Simulation summary

Compound; Space group; measured; Method; Remark; Result
IrSn2KS6; C2/m; -; DFT-HSE06; -; computed direct band gap 2.70 eV
Be4MnSe5; I-4; -; DFT-r2SCAN; -; "ρ 4.33 g/cm³; formation energy ΔEcp relative to the most competing phases 36 meV atom⁻¹; atomization energy per atom 4.01 eV atom⁻¹"
ZrNpC2; P4/nmm; -; DFT-r2SCAN; -; formation energy per atom -0.57 eV atom⁻¹
Ni5O6; C2/m; -; DFT-r2SCAN; -; V/N 9.5 Å^3/atom
InAlAs2; R3m; -; DFT-r2SCAN; -; formation energy per atom -0.48 eV atom⁻¹
FeNiNaO3; P21/m; -; r2SCAN+U; the magnetic order is undecided; net magnetization 0.00 Bohr magnetons per atom
gamma-PdCl2; P21/c; PdCl2 (Pnnm): volume 23.33 Å³/atom (diffraction); r2SCAN+rVV10; -; V/N 21.7 Å^3/atom
AgO; P42/mmc; -; DFT-r2SCAN; -; net magnetization 0.00 Bohr magnetons per atom